Calculated properties

Task: estimate the PET-MAD-S 1.6 (machine-learned potential) result for Ge5C [P-62m].
Answer: mean atomic volume 19 Å3/atom

Task: estimate the LAK result for CsCl-type osmium monosilicide (remark: without LO-TO splitting).
Answer: highest phonon wavenumber at q = 0 (without LO–TO splitting) 237 cm^-1

Q: What does r2SCAN give for C15 Pt$_2$Y?
A: The compression modulus is 179 GPa.

Q: What does PBE give for CuAu-ordered Ga$_{0.5}$Al$_{0.5}$N (-1.5% [001] uniaxial strain)?
A: The mean atomic volume is 11 Å3/atom.

Q: What does PBEsol give for CsRbPtI$_6$ [F$\bar{4}$3m] (under biaxial strain of -2.4% in the (111) plane)?
A: The mean atomic volume is 38 Å3/atom.

Task: estimate the HSE03 result for TeP$_2$ [P6$_3$/mmc].
Answer: theoretical E$_g$ 0.0 eV

Q: What does MACE-MPA-0 (machine-learned potential) give for PbLi$_2$Sn [Fm$\bar{3}$m] (applied [110]–[001] shear of +1.5%)?
A: The E$_{strained}$ − E$_{unstrained}$ is 0.323 meV/atom and the τ$_{shear}$ is 0.316 GPa.

Q: What does PBE give for ilmenite-type manganese metastannate (under biaxial strain of -1.5% in the (0001) plane)?
A: The a is 5.338 Å, the c-axis length is 14.88 Å, the ρ is 6.016 g/cm^3, the nearest-neighbor distance averaged over all atoms is 2.072 Å, the minimum distance from Sn to its nearest neighbors is 2.063 Å and the maximum first-shell Sn–neighbour separation r$_{max}$ is 2.150 Å.
In experiments on unstrained MnSnO3 (R-3), a = 5.359, c = 14.505 Å (diffraction).

Task: estimate the rSCAN result for hexagonal tungsten mononitride [P$\bar{6}$m2].
Answer: heat of formation -0.2 eV atom⁻¹
As measured, WN (P-6m2) has a formation enthalpy of -24.5 kJ/mol (δ, WC-type, 298 K).

Task: estimate the PBEsol result for copper(I) bromide-V (under an applied pressure of 4 GPa).
Answer: frequency of the lowest Γ-point optical mode (negative values denote imaginary frequencies) 40.93 cm^-1

Q: What does PET-OMAD-S (machine-learned potential) give for Pb$_6$SSe$_5$ [Cm]?
A: The mean atomic volume is 34 Å3/atom.

Task: estimate the PET-OMat-S (machine-learned potential) result for CuZr [Pm$\bar{3}$m].
Answer: energy per atom referenced to the Cm structure 25.26 meV/atom

Task: estimate the PBEsol result for ordered CdS$_{0.25}$Se$_{0.5}$Te$_{0.25}$ [Pm] (under biaxial strain of +0.75% in the (010) plane).
Answer: mean atomic volume 29 Å3/atom

Task: estimate the HSE06@PBE result for In2AlGaO6 [R3] (+2.4% biaxial strain in the (0001) plane).
Answer: theoretical E$_g$ 3.0 eV

Task: estimate the PBE+D3(BJ) result for ordered SnS$_{1.25}$Se$_{0.75}$ [P3m1] (under biaxial strain of +3% in the (0001) plane).
Answer: theoretical lowest direct bandgap 0.612 eV
Experiment gives unstrained SnS1.25Se0.75 (alloy, P-3m1) an optical gap of 1.71 eV (300 K, piezoreflectance).

Task: estimate the SevenNet-l3i5+D3(BJ) (machine-learned potential) result for ordered Sn$_{0.5}$Ge$_{0.5}$Sb$_2$Se$_4$ [P1].
Answer: mean atomic volume 28 Å3/atom

Task: estimate the MACE-MPA-0+D3(BJ) (machine-learned potential) result for InGaNAs [Cm].
Answer: frequency of the lowest Γ-point optical mode (negative values denote imaginary frequencies) 29.02 cm^-1

Task: estimate the r2SCAN result for Ru$_4$SiPb [P$\bar{6}$m2].
Answer: average DOS within approximately ±0.2 eV of the Fermi level 1.069 states/eV per atom, spin polarisation of the electronic states near the Fermi level -41.80 % and largest local magnetic moment (spin contribution) 1.237 μB

Q: What does PET-OMat-S (machine-learned potential) give for In$_6$Al$_2$N$_7$P [Cm]?
A: The mean atomic volume is 16 Å3/atom.

Q: What does MACE-MPA-0 (machine-learned potential) give for PbSi$_2$N$_4$ [Cc] (remark: without LO-TO splitting)?
A: The highest phonon wavenumber at q = 0 (without LO–TO splitting) is 849 cm^-1.

Task: estimate the GFN1-xTB (tight binding) result for ordered Ge$_{0.75}$Si$_{0.25}$ [P$\bar{3}$m1] (biaxially strained by +2% in the (11$\bar{2}$0) plane, cell otherwise fixed).
Answer: frequency of the lowest Γ-point optical mode (negative values denote imaginary frequencies) 45.25 cm^-1

Q: What does PBE give for ordered Mg$_{0.5}$Cd$_{0.5}$S [R$\bar{3}$m] (under biaxial strain of -1.5% in the (0001) plane)?
A: The a is 3.740 Å, the c-axis length is 18.81 Å, the ρ is 4.390 g/cm^3, the nearest-neighbor distance averaged over all atoms is 2.643 Å, the minimum distance from Cd to its nearest neighbors is 2.722 Å and the maximum first-shell Cd–neighbour separation r$_{max}$ is 2.722 Å.

Task: estimate the PBE result for NiZnSn$_8$ [C222].
Answer: a 6.459 Å, b 11.88 Å, c-axis length 6.477 Å, ρ 7.174 g/cm^3 and nearest-neighbor distance averaged over all atoms 2.758 Å

Task: estimate the PET-OMAD-S (machine-learned potential) result for zirconia [Pnma].
Answer: mean atomic volume 21 Å3/atom
Measurements on ZrO2 (P21/c) find a volume of 11.70 Å³/atom (diffraction).